Ta₅Mn₄Ni (No. 123)
functional: MACE-MPA-0 (machine-learned potential)
bulk modulus K: 231 GPa

Ti₄O₅ (No. 87)
functional: GFN1-xTB (tight binding)
DOS within ~0.2 eV of E_F: 2.257 states/eV per atom

FeNiPt6 (I4/mmm)
functional: r2SCAN
volume: 14.4 Å3/atom

RaSnH6 (R-3)
functional: HSE06
formation energy from the elements: -0.03 eV atom⁻¹

BaPbTi₂O₆ (No. 25)
functional: HSE06
volumetric mass density: 7.001 g/cm^3
mean nearest-neighbour distance: 2.008 Å
unit-cell parameter a: 3.913 Å
lattice parameter b: 5.663 Å
lattice constant c: 5.740 Å
Pb-site bond length averaged over the 12 nearest neighbours: 2.840 Å

Sc₄SiGeO₁₀ (No. 119), under +4.5% shear between [110] and [001]
functional: HSE06
computed band-gap energy: 4.58 eV

orthorhombic perovskite PZO (No. 55), biaxially strained by +1% in the (001) plane
functional: DD-PBE0
computed minimum direct band gap: 4.083 eV

SrCa₃SiGe (No. 8)
functional: r2SCAN
formation energy from the elements: -0.63 eV atom⁻¹

InGaO₃ II
functional: HSE03
computed minimum direct band gap: 3.216 eV
expt.: InGaO3 (β-Ga2O3 type, C2/m): band gap 3.3 eV (approximate)

Ba3GeO (Pm-3m)
functional: LDA
volume: 29.0 Å3/atom

FeCo₂PtN (No. 123), biaxially strained by +1% in the (001) plane
functional: HSE06
DOS within ~0.2 eV of E_F: 0.203 states/eV per atom
DOS spin polarization near E_F: -55.82 %
largest single-site spin moment (m_max): 3.269 Bohr magnetons

NaPbRhH₆ (No. 216)
functional: BEEF-vdW
bulk modulus K: 38 GPa

W₃Mo₂ (No. 69), +0.75% strain applied along the [001] axis
functional: SevenNet-l3i5 (machine-learned potential)
strain energy per atom: 0.563 meV per atom
uniaxial stress (tension positive): 1.514 GPa

V₄Se₇S (No. 156), (0001)-layered antiferromagnetic order
functional: rVV10
magnetic moment per atom: 0.00 μB per atom

NbZrW₂C₄ (No. 74), ordered, space group Imma, 62% unlike pairs
functional: HSE06
remark: doubtful: it includes the strain energy of another functional's geometry
relative energy vs. P2/m ordering: 60.06 meV per atom

U₄Ir₄TlIn (No. 83), biaxially strained by +2.25% in the (001) plane
functional: PBEsol
DOS within ~0.2 eV of E_F: 2.010 states/eV per atom
DOS spin polarization near E_F: 42.77 %
largest single-site spin moment (m_max): 0.760 Bohr magnetons
strain energy per atom: 10.56 meV per atom
mean biaxial stress (tension positive): 3.730 GPa

Pb3SnSe2Te2 (P4/mmm), +0.75% uniaxial strain along [110]
functional: r2SCAN
strain energy per atom: 0.640 meV per atom
uniaxial stress (tension positive): 0.883 GPa

ZrCrSi₄C₆ (No. 25), uniaxial [001] strain of -3%, laterally clamped
functional: PBEsol
magnetic moment per atom: 0.00 μB per atom

rock salt niobium monocarbide (No. 225)
functional: PBEsol+DMFT
maximum long-time d-shell magnetic moment in the paramagnetic phase: 0.072 Bohr magnetons
maximum instantaneous local moment of a d shell: 1.655 Bohr magnetons
quasiparticle mass renormalisation: 1.059

LaRu2GeSi (I4mm), +0.75% biaxial strain in the (001) plane
functional: PET-MAD-S 1.6 (machine-learned potential)
strain energy per atom: 1.085 meV per atom
mean biaxial stress (tension positive): 1.246 GPa

LiHoO₂ (No. 166)
functional: PBEsol
bulk modulus K: 90 GPa

Pb2Mg5S4Se3 (R3m)
functional: PET-MAD-S 1.6+D3(BJ) (machine-learned potential)
remark: without LO-TO splitting
highest optical phonon frequency at Γ: 378 cm⁻¹

lithium chromium oxide (LiCrO₂) (No. 12), biaxially strained by +1.5% in the (001) plane
functional: PBEsol
largest single-site spin moment (m_max): 2.643 Bohr magnetons
strain energy per atom: 3.498 meV per atom
mean biaxial stress (tension positive): 4.781 GPa
expt.: unstrained LiCrO2 (R-3m): ordered moment 2.68 μB (for Cr, neutron diffraction)

Sc5SiTe4 (I4/m)
functional: r2SCAN
unit-cell parameter a: 9.246 Å
lattice constant c: 5.774 Å
volumetric mass density: 5.136 g/cm^3
mean nearest-neighbour distance: 2.754 Å
minimum first-shell distance around Sc: 2.604 Å
maximum first-shell Sc–neighbour separation r_max: 3.169 Å